Task: estimate the revPBE+D3 result for the point defect Se_S^{0} in Cd2SSe (P3m1) (calculated in a cell of 36 atoms).
Answer: calculated max. energy gap near E_F 1.062 eV and calculated HOMO-LUMO gap 1.062 eV

Task: estimate the r²SCAN result for Si2SnGeO8 (Cmm2).
Answer: lattice constant a 6.123 Å, b lattice parameter 6.266 Å and cell parameter along the c axis 5.755 Å

Q: What does MACE-MPA-0+D3(BJ) (machine-learned potential) give for Mg2TiSnO6 (R3)?
A: The c44 is 72.47 GPa and the largest normal-mode wavenumber at the simulation cell's Brillouin-zone center is 675.7 1/cm.

Task: estimate the PBEsol+SOC result for Tl2Te5 (I4/m) (remark: doubtful: it includes the strain energy of another functional's geometry).
Answer: formation energy per atom -0.01 eV per atom

Q: What does LDA give for the point defect V_Y^{0} in InYSc2N4 (Pmm2) (calculated in a cell of 32 atoms) (remark: doubtful: the moment doesn't fit the electron count, so bands are partly filled on this k-mesh)?
A: The total spin moment per cell is 1.98 μB and the maximum spin magnetic moment on a single atom is 0.393 μB.

Q: What does LDA give for an atomically thin sheet of 3R-MoSe2 (R3m) (layer number N = 1)?
A: The electron affinity is 4.00 eV.

Q: What does B3LYP give for Cu substituting for Mg in MgCdSSe (P3m1) (1 in 9)?
A: The calculated max. energy gap near E_F is 1.566 eV, the calculated HOMO-LUMO gap is 1.258 eV, the total spin moment per cell is 1 μB and the maximum spin magnetic moment on a single atom is 0.401 μB.

Task: estimate the rigid-ion Morse (force field) result for the (11-20) MgZnO2 surface (R-3m) (6.1 Å thick).
Answer: surface energy 1.96 J/m2

Q: What does r²SCAN+D4 give for an atomically thin sheet of MgAl2S4 (R-3m) (layer number N = 1)?
A: The calculated minimum direct energy gap is 2.965 eV.
Measurements on bulk MgAl2S4 (Pnma) find a band gap of 4.33 eV (single crystal, 13 K, optical absorption).

Q: What does HSE give for the (0001) β-Si3N4 surface (5.8 Å thick)?
A: The electron affinity is 3.37 eV.
Experiment gives Si3N4 (amorphous) an electron affinity of 2 eV.

Task: estimate the GGA-PBEsol result for the point defect Sb_Ge (site 1 of 2) in Si3CGe2 (P3m1) (substitution level 1/8).
Answer: electronic density of states near the Fermi level (within about 0.4 eV) 0.173 states/eV per atom

Q: What does HSE06@PBE give for an atomically thin sheet of Ga2SeS (P3m1) (layer number N = 1)?
A: The calculated minimum direct energy gap is 3.246 eV.

Task: estimate the GGA-PBEsol result for Ca3NbO4 (Pm-3m).
Answer: lattice constant a 4.626 Å, ρ 4.648 g/cm³, average distance from each atom to its closest neighbor 2.313 Å and average bond length from Ca to its 6 closest atoms 2.313 Å

Task: estimate the revPBE result for the (010) Hf3TiN2 surface (Amm2) (15.0 Å thick).
Answer: electronic density of states near the Fermi level (within about 0.2 eV) 0.692 states/eV per atom

Q: What does SevenNet-0 (machine-learned potential) give for the (10-10) Hf2ZrC3 surface (P-3m1) (5.7 Å thick)?
A: The surface energy is 3.68 J/m2.

Q: What does PET-OMAD-S (machine-learned potential) give for an atomically thin sheet of SnSTe (Pm) (layer number N = 1) (remark: doubtful: it includes the strain energy of another functional's geometry)?
A: The formation energy per atom is -0.22 eV per atom.

Task: estimate the PBE+D3(BJ) result for AlVTe4 (P2/m).
Answer: lattice constant a 6.115 Å, b lattice parameter 3.649 Å, cell parameter along the c axis 6.810 Å, ρ 6.431 g/cm³, average distance from each atom to its closest neighbor 2.694 Å and conventional-cell β 91.24 °

Q: What does GGA-PBE give for PdNiBi2 (P-3m1)?
A: The lattice constant a is 4.240 Å, the cell parameter along the c axis is 5.527 Å, the ρ is 11.25 g/cm³, the average distance from each atom to its closest neighbor is 2.761 Å and the smallest interatomic separation is 2.760 Å.

Task: estimate the optB88-vdW result for an atomically thin sheet of InGaSeTe (R3m) (3 layers thick) (remark: doubtful).
Answer: IP 4.92 eV

Q: What does GGA-PBEsol give for CsRbTl2BrCl5 (Imm2)?
A: The formation energy per atom is -1.31 eV per atom.

Q: What does PBE+D3(BJ) give for a (11-20) surface slab of GaAlPSb (around 8 Å in thickness, indices relative to the ordered structure's axes, outermost Sb exchanged for N)?
A: The IP is 5.24 eV.

Q: What does MACE-MPA-0+D3(BJ) (machine-learned potential) give for Li substituting for Hg in CdHgZn2Se2S2 (Pm) (1 in 4)?
A: The substitution energy is -1.86 eV.

Task: estimate the GGA-PBEsol result for HgMgZn2S2Se2 (Ima2).
Answer: directionally averaged hole effective mass (harmonic mean) 0.269 m₀ and ΔE_mix vs. Amm2 HgZn3S2Se2 and Amm2 HgMg3S2Se2 7.789 meV per atom

Q: What does MACE-MPA-0 (machine-learned potential) give for Ge5STe4 (Cm)?
A: The G_VRH is 13.10 GPa, the modulus of elasticity (Hill average) is 34.25 GPa, the ν (Hill average) is 0.308, the speed of sound (longitudinal, polycrystalline) is 2.917 km/s, the transverse acoustic velocity v_T in polycrystalline form is 1.538 km/s and the Debye temperature derived from elastic moduli is 170.3 K.